First-principles data

marcasite-type ruthenium diarsenide, +1.5% uniaxial strain along [010] by WC (remark: without LO-TO splitting) => highest zone-center phonon frequency 292 cm⁻¹
SnGeO₄ [Pmn2₁, #31], +1.5% uniaxial strain along [100] by revPBE+D3 => mean electron effective mass 0.16 electron masses
Co₂CrFe₃O₈ [R3̄m, #166] by PBE => density of states within about 0.4 eV of the Fermi level 0.731 states/eV per atom, spin polarisation near the Fermi level -7.14 %, largest spin moment on one atom 3.492 μB
W₂MoS₆, sheet, +1% biaxial strain in its plane by GLLB-SC (remark: doubtful) => hole mass (harmonic mean over directions) 0.435 m_e
GeBi2Te4, sheet by SCAN => hole mass (harmonic mean over directions) 0.452 m_e
paraelectric lithium niobate [R3̄c, #167], at 4 GPa by PBE => hole mass (harmonic mean over directions) 1.796 m_e
ThIrZn [P6̄2m, #189] by PBEsol (remark: without LO-TO splitting) => highest zone-center phonon frequency 184 cm⁻¹
GeSi₂ [I4̄m2, #119] by r2SCAN+rVV10 => calculated smallest direct gap 0.747 eV
GaAlP₂ [P3m1, #156], at 20 GPa by LDA => lattice constant a 3.608 Å, lattice constant c 5.978 Å, density 3.909 g/cm³, mean distance to the nearest neighbour 2.218 Å, shortest distance from Al to its first shell of neighbours 2.219 Å, longest distance from Al to its first shell of neighbours 2.232 Å
BC8 carbon, -2.4% biaxial strain in the (110) plane by PBEsol => hole mass (harmonic mean over directions) 0.486 m_e, energy relative to the unstrained cell 24.81 meV/atom, mean in-plane stress, positive in tension -31.19 GPa [experiment: C (diamond, Fd-3m): hole mass 1.1 m_e (single crystal, 1e+16 carriers per cm³, 300 K, type IIb, p-type, optical)]
AuCuSnBi [P3m1, #156] by r2SCAN => density of states within about 0.2 eV of the Fermi level 0.420 states/eV per atom
Sn₂ZrTiO₆ [Pmm2, #25], +2% uniaxial strain along [001] by MACE-MPA-0 (machine-learned potential) => energy relative to the unstrained cell 0.523 meV/atom, uniaxial stress, positive in tension 0.592 GPa
rutile manganese(II) fluoride [P4₂/mnm, #136] by PBEsol => transverse speed of sound in a polycrystal 2.598 km/s, elastic Debye temperature 370.4 K [experiment: transverse speed of sound 2.802 km/s (rutile, 298 K, isotropic Hill average from single-crystal elastic constants, ultrasonic pulse), Debye temperature 367 K (rutile type, derived from elastic constants)]
Au₂In₃Sb [R3m, #160], -2.25% biaxial strain in the (0001) plane, other dimensions held by SCAN => density of states within about 0.2 eV of the Fermi level 0.316 states/eV per atom
PdCuSnBi [P3m1, #156], on the lattice of AuCuSnBi by rev-vdW-DF2 => calculated band gap 0.00 eV
LiInCl₄ [R3̄m, #166], at 2 GPa by PBEsol => lowest optical phonon at the zone centre (negative if imaginary) -77.01 cm⁻¹
anatase titanium dioxide, at 6 GPa by r2SCAN => calculated smallest direct gap 2.904 eV [experiment: TiO2 (anatase, I41/amd) at ambient pressure: smallest direct gap 3.5 eV]
Hf4Al2CN [P-3m1], -2.4% biaxial strain in the (0001) plane by r2SCAN => density of states within about 0.2 eV of the Fermi level 0.320 states/eV per atom
lutetium scandate (LuScO₃) [P3m1, #156] by PET-OMat-S (machine-learned potential) (remark: doubtful: the cell is unstable against strain in DFT) => elastic constant C11 263.5 GPa, elastic constant C12 152.5 GPa, elastic constant C13 105.4 GPa, elastic constant C33 184.3 GPa, elastic constant C44 79.00 GPa
H₂Cd₂SiO₅ [Imm2, #44] by MACE-MPA-0 (machine-learned potential) => volume 14.6 Å³ per atom
InSbNi2O6 [R3], -3% biaxial strain in the (0001) plane by PBEsol => lattice constant a 5.048 Å, lattice constant c 14.48 Å, density 7.016 g/cm³, mean distance to the nearest neighbour 1.995 Å, shortest distance from In to its first shell of neighbours 2.100 Å, longest distance from In to its first shell of neighbours 2.247 Å [experiment: unstrained InSbNi2O6 (ordered corundum derivative (Ni3TeO6 type), R3): a = 5.216, c = 14.014 Å (powder, hexagonal setting, quoted from earlier experiment)]
HfTa₂C₃ [C2/m, #12], +3% uniaxial strain along [010], other dimensions held by PBEsol => density of states within about 0.4 eV of the Fermi level 0.290 states/eV per atom
cubic perovskite potassium nickel trifluoride, -3% biaxial strain in the (001) plane by SevenNet-l3i5 (machine-learned potential) => volume 13.0 Å³ per atom
Li₂BiNbO₆ [R3, #146] by PBEsol => mean electron effective mass 0.62 electron masses
γ-Si3N4 [Fd-3m], at 4 GPa by PBE+D3 => volume 8.3 Å³ per atom [experiment: Si3N4 (P63/m) at ambient pressure: volume 10.39 Å³/atom (200 K, diffraction)]
NbW₂SnSi₅ [Cm, #8] by r2SCAN => volume 14.8 Å³ per atom
LuAgS₂ [I4₁/amd, #141], +1.6% biaxial strain in the (100) plane, other dimensions held by PBEsol => calculated band gap 0.60 eV
K2PdCl4 [I4/mmm] by MACE-MPA-0 (machine-learned potential) => volume 28.1 Å³ per atom [experiment: K2PdCl4 (P4/mmm): volume 28.77 Å³/atom (diffraction)]
Sn2Si6C5Ge3 [P3m1] by r2SCAN (remark: doubtful: it includes the strain energy of another functional's geometry) => formation energy 0.30 eV per atom
Pb2ZrTiO6 [P4/mmm], on the lattice of Ba2ZrTiO6 by PBEsol => calculated smallest direct gap 1.665 eV
AuAlS₂ [P6₃/mmc, #194] by mBJ => hole mass (harmonic mean over directions) 1.681 m_e
In2PAs [R3m], +3% biaxial strain in the (0001) plane, other dimensions held by LDA (remark: doubtful: the gap is so narrow that the bands may be crossed or inverted) => calculated smallest direct gap 0.056 eV